First-principles data

When the hafnium niobium tungsten carbide HfNb$_{2}$WC$_{4}$ (R3m) is calculated with PBEsol+DMFT, the calculated band gap is 0.0 eV.
We ran r2SCAN meta-GGA on the strontium copper oxide SrCu$_{3}$O$_{4}$ (P4/mmm) (remark: doubtful) and found that its near-E$_{F}$ spin polarization is 17.27 %.
When the barium magnesium molybdenum oxide Ba$_{2}$MgMoO$_{6}$ (Fm$\bar{3}$m) is calculated with DFT (PBEsol), the effective mass of electrons is 1.03 m_0.
We ran DFT (PBEsol) on Cu$_{2}$Al$_{9}$ intermetallic (P2$_{1}$/c) and found that its density of states within about 0.4 eV of the Fermi energy is 0.345 states/eV per atom.
We ran HSE06+D3 on C$_{12}$H$_{10}$Cl$_{2}$HgN$_{2}$O$_{4}$ (P$\bar{1}$) (at 0.5 GPa) and found that its calculated smallest direct gap is 3.424 eV.
When the cesium indium chloride Cs$_{2}$InCl$_{5}$ (P4/mmm) is calculated with vdW-DF2, the calculated band gap is 2.2 eV.
When V$_{6}$C$_{3}$N (R3) is calculated with r2SCAN meta-GGA, the volume per atom is 10 A^3/atom.
When KAgC2N2 (R-3m) is calculated with WC (remark: doubtful: it includes the strain energy of another functional's geometry), the heat of formation is 0.1 eV/atom. Experimentally, KAgC2N2 (P-31c) has a formation enthalpy of -16.3 kJ/mol (298.15 K).
We ran r2SCAN meta-GGA on Ni$_{3}$PdInBi intermetallic (P$\bar{6}$m2) and found that its density of states within about 0.2 eV of the Fermi energy is 0.719 states/eV per atom.
We ran rev-vdW-DF2 on GeO (P6$_{3}$mc) and found that its volume per atom is 16 A^3/atom.
When Rb3ReO4 (Imm2) is calculated with HSEsol (remark: doubtful), the directionally averaged hole effective mass (harmonic mean) is 3.755 m_0.
When NbCoSn intermetallic (P$\bar{6}$2m) is calculated with SevenNet-0 (machine-learned potential) (remark: doubtful: it relaxed to a cell whose proportions differ from the given one's by over 8%), the heat of formation is -0.2 eV/atom.
When Ru$_{2}$AgSn$_{4}$ intermetallic (R$\bar{3}$m) is calculated with OFR2, the calculated band gap is 0.0 eV.
When Cu2NiSn (P4/mmm) is calculated with DFT (PBEsol) (remark: without LO-TO splitting), the highest phonon wavenumber at q = 0 (without LO–TO splitting) is 226 cm-1.
We ran DFT (PBEsol) on Rh$_{5}$Cu$_{3}$ intermetallic (Cmmm) (on the lattice of Pt5Cu3) and found that its θ$_{D}$ from elastic constants is 349.2 K.
We ran WC on Ni$_{3}$AgIn$_{4}$ intermetallic (Im$\bar{3}$m) (+2.25% shear strain between [001] and [110]) and found that its density of states within about 0.2 eV of the Fermi energy is 0.375 states/eV per atom, its ΔE vs. the undeformed cell is 1.225 meV atom⁻¹ and its shearing stress is 1.169 GPa.
When Nb3NiO8 (Cm) (on the lattice of V3NiO8) is calculated with DFT (PBEsol) (remark: doubtful: a control may not isolate what it is meant to, or may not be quite as described), the maximum spin magnetic moment on a single atom is 0.933 μB.
When the iron sulfide FeS (P6$_{3}$/mmc) is calculated with SevenNet-0 (machine-learned potential), the G$_{Hill}$ is 39.53 GPa, the Young's modulus E in the Hill approximation is 102.8 GPa, the c$_{11}$ is 154.7 GPa, the c$_{12}$ is 100.9 GPa, the c$_{13}$ is 53.52 GPa and the c$_{33}$ is 96.86 GPa.
When MgZn3Se4 (P-43m) is calculated with DFT (PBEsol), the calculated band gap is 1.5 eV.
We ran DFT (PBEsol) on Ti2NbSb (Ama2) and found that its heat of formation is -0.4 eV/atom.
We ran MACE-MPA-0+D3(BJ) (machine-learned potential) on rock-salt YN (Fm$\bar{3}$m) (+1.6% biaxial strain in the (110) plane) and found that its ΔE vs. the undeformed cell is 8.491 meV atom⁻¹ and its average in-plane stress (σ$_{xx}$ + σ$_{yy}$)/2 (tensile > 0) is 5.727 GPa.
When face-centered cubic Au (+2.4% uniaxial strain along [110]) is calculated with r2SCAN+D3(BJ) (remark: doubtful: the k-mesh, or the interpolation on it, may be too coarse), the ΔE vs. the undeformed cell is -1.702 meV atom⁻¹ and the σ (uniaxial, tension positive) is -0.360 GPa.
When the cobalt gallium selenide Co$_{2}$Ga$_{2}$Se$_{5}$ (P$\bar{3}$m1) is calculated with rVV10, the G$_{Hill}$ is 22.06 GPa, the Young's modulus E in the Hill approximation is 57.11 GPa, the c$_{11}$ is 104.1 GPa, the c$_{12}$ is 36.32 GPa, the c$_{13}$ is 21.59 GPa and the c$_{33}$ is 64.84 GPa.
When BeO (Fm-3m) is calculated with r2SCAN0, the volume per atom is 6 A^3/atom. Measurements on BeO (P63mc) find a volume of 6.90 Å³/atom (diffraction).
When MnSrTeO$_{6}$ (P312) is calculated with r2SCAN meta-GGA, the net magnetization is 0.3 Bohr magnetons per atom.
When the indium palladium boride In$_{2}$Pd$_{6}$B (Fm$\bar{3}$m) is calculated with WC, the density of states within about 0.2 eV of the Fermi energy is 0.386 states/eV per atom.
When FeCo$_{2}$PtNi$_{4}$ intermetallic (Pmmm) is calculated with optB86b-vdW, the density of states within about 0.2 eV of the Fermi energy is 1.110 states/eV per atom, the near-E$_{F}$ spin polarization is -66.19 % and the maximum spin magnetic moment on a single atom is 2.685 μB.
We ran r2SCAN meta-GGA on the zinc aluminum tin oxide ZnAl$_{2}$SnO$_{6}$ (R3) (R3 order with 46% unlike pairs) and found that its total energy with respect to the R3 configuration with 100% unlike-atom pairs is -25.11 meV atom⁻¹.
We ran DFT (PBEsol) on KMoOsO6 (P312) (remark: doubtful) and found that its volume per atom is 15 A^3/atom.
We ran r2SCAN meta-GGA on Mn$_{2}$Rh$_{4}$NiPd intermetallic (Cmmm) and found that its net magnetization is 0.9 Bohr magnetons per atom.
When delafossite CoPdO$_{2}$ (R$\bar{3}$m) (+2% uniaxial strain along [0001]) is calculated with PBEsol+U, the volume per atom is 10 A^3/atom.
When Sc$_{3}$BN$_{4}$ (Imm2) is calculated with PET-OMat-S (machine-learned potential), the heat of formation is -1.3 eV/atom.